Calculated properties

| crystal | space group | system | experiment | functional | remark | result |
|---|---|---|---|---|---|---|
| GaAl₃N₄ | Amm2 | - | GaAl3N4 (alloy, P63mc): band gap = 5.2 eV (film, doped, 295 K, photoluminescence) | evGW0@PBEsol | - | calculated bandgap 4.63 eV |
| LiCa₄Ga₃N₆ | Im3̄m | - | - | hybrid DFT (HSE06) | - | lowest optical phonon frequency at Γ (imaginary shown as negative) -147.0 1/cm |
| Nb₅Pd | Cmmm | - | - | DFT (r2SCAN) | - | atomic volume 17.4 Å^3/atom |
| titanium dioxide | Pna2₁ | +2% uniaxial strain along [010] | - | DFT (r2SCAN) | - | ΔE vs. the undeformed cell 1.125 meV/atom; σ (uniaxial, tension positive) 0.765 GPa |
| RbAgSe | P4/nmm | - | - | DFT (PBEsol) | doubtful | direction-averaged hole mass mh (harmonic mean) 0.685 m_e |
| chalcopyrite magnesium germanium phosphide | - | +0.75% shear strain between [100] and [001] | - | LC-ωPBE+SOC | - | lowest optical phonon frequency at Γ (imaginary shown as negative) 126.8 1/cm |
| Ni₃Ge | P6₃/mmc | - | - | BEEF-vdW | - | DOS within ~0.2 eV of EF 0.686 states/eV per atom |
| Cu₄Sn | I4/m | +1.6% biaxial strain in the (001) plane, other dimensions held | - | PET-MAD-S 1.6 (machine-learned potential) | without LO-TO splitting | maximum zone-center phonon frequency (no LO-TO splitting) 177 1/cm |